{"compound": "TiTa5Ge3", "space_group": "R3", "system": "(0001) plane strained biaxially by +0.8%", "method": "SG4", "density of states within about 0.2 eV of the Fermi level [states/eV per atom]": 0.468}
{"compound": "CsVCl6", "space_group": "F-43m", "method": "DFT-LDA", "electron effective mass [m_e]": 1.23}
{"compound": "KLaNbTiO6", "space_group": "F-43m", "method": "r²SCAN", "volume [Å³/atom]": 12.5}
{"compound": "W2RuNi2Si4", "space_group": "P3m1", "method": "DFT-LDA", "volume [Å³/atom]": 14.3}
{"compound": "beta-CuCNS", "space_group": "R3m", "method": "HSE", "lattice constant a [Å]": 3.904, "lattice constant c [Å]": 16.43, "density [g/cm³]": 2.795, "mean distance to the nearest neighbour [Å]": 1.477, "experiment": "a = 3.857, c = 16.449 Å (3-layer polytype, powder X-ray diffraction); CuCNS (phase not stated): density 2843 kg/m³ (298 K)"}
{"compound": "ZrTiV2Pd12", "space_group": "I4/mmm", "method": "MACE-MPA-0 (machine-learned potential)", "formation energy [eV/atom]": -0.47}
{"compound": "t-HfO2", "method": "HSE06@PBE", "computed band gap [eV]": 6.54, "experiment": "HfO2 (amorphous): band gap 5.7 eV (electron energy loss spectroscopy)"}
{"compound": "RbHg4Bi3", "space_group": "P4/mmm", "method": "r2SCAN+D3(BJ)", "remark": "doubtful: it includes the strain energy of another functional's geometry", "formation energy [eV/atom]": -0.08}
{"compound": "Ni2FeTaO6", "space_group": "R3", "method": "PET-OMat-S (machine-learned potential)", "elastic constant C44 [GPa]": 78.27, "Poisson's ratio (Hill average)": 0.306, "longitudinal speed of sound in a polycrystal [km/s]": 6.425, "transverse speed of sound in a polycrystal [km/s]": 3.396, "elastic Debye temperature [K]": 511.8}
{"compound": "Pb3HgZn3S7", "space_group": "R3m", "method": "HSE", "computed smallest direct gap [eV]": 1.739}
{"compound": "Mg4La4N4SO3", "space_group": "Cm", "method": "PET-OMAD-S+D3(BJ) (machine-learned potential)", "remark": "doubtful: it relaxed to a cell whose proportions differ from the given one's by over 8%", "volume [Å³/atom]": 17.0}
{"compound": "WAu4", "space_group": "I4/m", "method": "r2SCAN+rVV10", "density of states within about 0.2 eV of the Fermi level [states/eV per atom]": 0.894}
{"compound": "Au2GeSe3", "space_group": "P31m", "method": "GGA-PBEsol", "formation energy [eV/atom]": 0.05}
{"compound": "Ni2Cu", "space_group": "P-3m1", "system": "+1.5% biaxial strain in the (0001) plane", "method": "GGA-PBEsol", "orbital moment of the most magnetic element [μB]": 0.040, "energy relative to the unstrained cell [meV/atom]": 6.080, "mean in-plane stress, positive in tension [GPa]": 5.807}
{"compound": "Al2GeSe", "space_group": "I-42d", "system": "(001) plane strained biaxially by -1.6%", "method": "optB88-vdW", "hole mass (harmonic mean over directions) [m_e]": 0.501, "energy relative to the unstrained cell [meV/atom]": 3.392, "mean in-plane stress, positive in tension [GPa]": -1.452}
{"compound": "BiO2", "space_group": "C2/c", "method": "HSE", "computed smallest direct gap [eV]": 2.245, "experiment": "optical gap 2.0 eV (monoclinic, powder, UV-Vis diffuse reflectance)"}
{"compound": "Fe2InO", "space_group": "I4_1/amd", "method": "GGA-PBEsol", "remark": "not the ground state", "density of states within about 0.2 eV of the Fermi level [states/eV per atom]": 1.113, "largest spin moment on one atom [μB]": 2.121}
{"compound": "CrNb4", "space_group": "C2/m", "method": "MACE-MPA-0 (machine-learned potential)", "remark": "without LO-TO splitting", "highest zone-center phonon [cm-1]": 205}
{"compound": "CaPAsO6", "space_group": "P312", "system": "with the lattice vectors of CaSbAsO6", "method": "HSE", "electron effective mass [m_e]": 0.45}
{"compound": "TaSn2SSe5", "space_group": "P3m1", "method": "HSE06+D3(BJ)", "computed band gap [eV]": 0.00}
{"compound": "La6GeTe3S2", "space_group": "C2/m", "system": "+2.4% [010] uniaxial strain", "method": "r²SCAN", "volume [Å³/atom]": 31.0}
{"compound": "Zr2Ti5C3N4", "space_group": "R3m", "system": "(0001) plane strained biaxially by +2.4%", "method": "r²SCAN", "density of states within about 0.4 eV of the Fermi level [states/eV per atom]": 0.320, "energy relative to the unstrained cell [meV/atom]": 19.58, "mean in-plane stress, positive in tension [GPa]": 12.17}
{"compound": "FeNiAg2", "space_group": "P4mm", "method": "GGA-PBEsol", "formation energy [eV/atom]": 0.17}
{"compound": "La2Ni2SnSiAs2", "space_group": "P4mm", "system": "(001) plane strained biaxially by -1%", "method": "r2SCAN+SOC", "density of states within about 0.2 eV of the Fermi level [states/eV per atom]": 0.553}